{"formula": "vanadium cobalt selenide (V4CoSe8)", "sg": "C2/m, #12", "case": "at the lattice parameters of Ti4CoSe8", "xc": "HISS", "largest spin moment on one atom [μB]": 1.859}
{"formula": "Pt2CuZn intermetallic", "sg": "Cmmm, #65", "xc": "PET-OMAD-S (machine-learned potential)", "bulk modulus [GPa]": 193}
{"formula": "Pt5LiAg2 intermetallic", "sg": "I4/mmm, #139", "xc": "PET-MAD-S 1.6 (machine-learned potential)", "energy of formation [eV/atom]": -0.20}
{"formula": "C10H10O2S2", "sg": "C2/c, #15", "xc": "HSE06+D3", "volume [Å³/atom]": 10.5, "experiment": "volume 10.54 Å³/atom (153 K, diffraction)"}
{"formula": "K2NiF4-type calcium orthogermanate", "case": "under biaxial strain of +1.5% in the (001) plane", "xc": "DFT-LDA", "calculated smallest direct gap [eV]": 3.747}
{"formula": "platinum palladium nickel silicide (PtPd3Ni2Si3)", "sg": "Amm2, #38", "case": "(001)-plane biaxial strain: +1.5%, cell clamped out of plane", "xc": "r²SCAN", "density of states within about 0.2 eV of the Fermi level [states/eV per atom]": 0.241, "energy relative to the unstrained cell [meV/atom]": 7.355, "mean in-plane stress, positive in tension [GPa]": 5.863}
{"formula": "AlGaNAs", "sg": "Pmm2, #25", "xc": "GGA-PBEsol", "density of states within about 0.4 eV of the Fermi level [states/eV per atom]": 0.167}
{"formula": "tungsten molybdenum selenide (WMo2Se6)", "sg": "P-6m2, #187", "case": "under biaxial strain of -1.5% in the (0001) plane", "xc": "rev-vdW-DF2", "volume [Å³/atom]": 20.7}
{"formula": "Mg2Au2Ga intermetallic", "sg": "Immm, #71", "xc": "mBEEF", "calculated band gap [eV]": 0.00}
{"formula": "IrNi7", "sg": "Fm-3m", "xc": "RPA@PBEsol", "remark": "doubtful: it includes the strain energy of another functional's geometry", "energy of formation [eV/atom]": 0.04}
{"formula": "PtPdHgIn intermetallic", "sg": "Pmmm, #47", "xc": "GGA-PBEsol", "density of states within about 0.2 eV of the Fermi level [states/eV per atom]": 0.431, "mean Fermi velocity [10⁵ m/s]": 6.825}
{"formula": "Fe3Si2", "sg": "R-3m", "xc": "AM05", "density of states within about 0.2 eV of the Fermi level [states/eV per atom]": 0.738, "spin polarisation near the Fermi level [%]": -54.86, "largest spin moment on one atom [μB]": 1.566}
{"formula": "RuO4 (ruthenium(VIII) oxide)", "sg": "C2/c, #15", "case": "under 1.5 GPa pressure", "xc": "rev-vdW-DF2", "volume [Å³/atom]": 14.0}
{"formula": "GaBP2", "sg": "R3m, #160", "xc": "HSE", "calculated smallest direct gap [eV]": 1.743}
{"formula": "PdNi4Cu4In3 intermetallic", "sg": "P3m1, #156", "xc": "r²SCAN", "lattice constant a [Å]": 4.224, "lattice constant c [Å]": 10.53, "density [g/cm³]": 9.593, "mean distance to the nearest neighbour [Å]": 2.533, "shortest distance from In to its first shell of neighbours [Å]": 2.484, "longest distance from In to its first shell of neighbours [Å]": 3.108}
{"formula": "Ni5Ag3 intermetallic", "sg": "Cmmm, #65", "xc": "GGA-PBEsol", "remark": "without LO-TO splitting", "top optical phonon [cm-1]": 259}
{"formula": "barium lanthanum aluminum sulfide (BaLaAlS4)", "sg": "P21/m, #11", "xc": "PET-MAD-S 1.6 (machine-learned potential)", "volume [Å³/atom]": 26.2}
{"formula": "C18H12N2Se2", "sg": "C2, #5", "xc": "HSEsol", "calculated smallest direct gap [eV]": 3.601, "hole mass (harmonic mean over directions) [m_e]": 2.079}
{"formula": "W5V2 intermetallic", "sg": "I4/mmm, #139", "xc": "r²SCAN", "volume [Å³/atom]": 15.2}
{"formula": "Nb2Co3Mo intermetallic", "sg": "R-3m, #166", "xc": "GGA-PBEsol", "volume [Å³/atom]": 13.3}
{"formula": "GaAl7N2As6", "sg": "Pm, #6", "xc": "GFN1-xTB (tight binding)", "volume [Å³/atom]": 19.3}
{"formula": "CaRuPb2O6", "sg": "R-3", "case": "R-3 order with 50% unlike pairs", "xc": "r²SCAN", "calculated band gap [eV]": 0.00}
{"formula": "gadolinium copper sulfide (Gd2Cu2S5)", "sg": "P42/m, #84", "xc": "GGA-PBEsol", "energy of formation [eV/atom]": -1.19}
{"formula": "lithium gallium telluride (Li3GaTe4)", "sg": "I-42m, #121", "xc": "vdW-DF-cx", "density of states within about 0.2 eV of the Fermi level [states/eV per atom]": 0.478}
{"formula": "Sc4CoCu3", "sg": "P4/mmm", "xc": "r²SCAN", "bulk modulus [GPa]": 96}
{"formula": "ZnPbHg6Te8", "sg": "Pm", "xc": "r²SCAN", "density of states within about 0.4 eV of the Fermi level [states/eV per atom]": 0.101}
{"formula": "rubidium hafnium sulfide (Rb4HfS4)", "sg": "I-42m, #121", "xc": "DSH", "calculated smallest direct gap [eV]": 5.165}
{"formula": "C6H18B3Cl6N3Si3", "sg": "R3c, #161", "xc": "LAK", "remark": "doubtful: it includes the strain energy of another functional's geometry", "energy of formation [eV/atom]": -0.68}
{"formula": "Ti8Cr", "sg": "I4/mmm", "xc": "r²SCAN", "remark": "doubtful: it includes the strain energy of another functional's geometry", "energy of formation [eV/atom]": 0.15}
{"formula": "BaSeI", "sg": "Immm, #71", "xc": "r²SCAN", "volume [Å³/atom]": 41.6}
{"formula": "Sb2Se2Te", "sg": "R3m, #160", "xc": "HSE06+D3", "calculated band gap [eV]": 0.65}
{"formula": "cadmium copper oxide (CdCuO2)", "sg": "I-42d, #122", "xc": "PBEsol+SOC", "density of states within about 0.2 eV of the Fermi level [states/eV per atom]": 0.536, "largest spin moment on one atom [μB]": 0.538, "largest orbital moment on one atom, in size [μB]": 0.078}